Compound; Symmetry; System; Functional; Remark; Result; expt.
NiTi; P-3; +2% biaxial strain in the (0001) plane; PET-OMAD-S (machine-learned potential); -; mean atomic volume 13.2 Å^3/atom; unstrained NiTi (P-3): volume = 13.66 Å³/atom (diffraction)
In2Au; Fm-3m, cubic; -; PET-OMAD-S (machine-learned potential); without LO-TO splitting; highest-frequency Γ mode without LO–TO splitting 117 cm^-1; -
L12 trinickel silicide; -; biaxially strained by -1% in the (110) plane; LDA; -; mean atomic volume 10.0 Å^3/atom; -
Sn8S4SeTe3; C2/m, monoclinic; +1% strain applied along the [001] axis; r²SCAN; -; "distance from S to its farthest first-shell neighbor 3.209 angstrom; average lateral strain -0.288 %"; -
ZnPd2Co; P4mm, tetragonal; biaxially strained by +0.75% in the (001) plane; r²SCAN; -; mean atomic volume 13.6 Å^3/atom; -
delafossite copper indium oxide; R-3m, rhombohedral; -; r2SCAN+rVV10; doubtful; reciprocal of the direction-averaged inverse hole effective mass 3.207 mₑ; -
CuNi3Fe2; P4/mmm, tetragonal; -; PBEsol+DMFT; -; calculated band gap 0.00 eV; -
β-silver gallium oxide; -; under +1.8% shear between [001] and [010]; PET-OMat-S (machine-learned potential); -; "energy relative to the unstrained structure 0.301 meV atom⁻¹; shear component of the stress tensor 0.345 GPa"; -
Al2CuAu6; C2/m, monoclinic; biaxially strained by +3.6% in the (001) plane; HSE06; -; calculated band gap 0.00 eV; -
MgZn4SSe4; I-4m2; on the lattice of CdZn4SSe4; GAM; -; reciprocal of the direction-averaged inverse hole effective mass 0.333 mₑ; -
Ir2Pt; P-3m1; -; PET-OMat-S (machine-learned potential); -; "elastic stiffness constant C44 122.6 GPa; ν (Hill average) 0.303; longitudinal acoustic velocity (polycrystalline average) 4.706 km s⁻¹; polycrystalline shear wave velocity 2.503 km s⁻¹; Debye temperature from elastic wave velocities 338.6 K"; -
stannous bromide (SnBr2); P-3m1, trigonal; -; Hartree-Fock; doubtful: it includes the strain energy of another functional's geometry; ΔE relative to Pnma 45.95 meV atom⁻¹; -
Ga8N7Sb; I-42m, tetragonal; -; r²SCAN; -; "density ρ 6.164 g/cc; average nearest-neighbor distance ⟨dNN⟩ 2.016 angstrom; lattice parameter a 4.740 angstrom; lattice parameter c 18.64 angstrom; average distance from the N site to its 4 nearest neighbors 2.002 angstrom"; -
carbon diselenide (CSe2); P42/mnm, tetragonal; P = 4 GPa, starting from P41212; r2SCAN+rVV10; -; enthalpy relative to the P42/mnm phase 2.31 meV atom⁻¹; -
GaInPSb; P2221, orthorhombic; biaxially strained by +3% in the (001) plane; r²SCAN; -; "energy relative to the unstrained structure 12.40 meV atom⁻¹; average in-plane stress (tensile positive) 2.407 GPa"; -
NbAu2; P6/mmm; +3% biaxial strain in the (0001) plane; PET-OMAD-S (machine-learned potential); -; "energy relative to the unstrained structure 37.35 meV atom⁻¹; average in-plane stress (tensile positive) 11.02 GPa"; -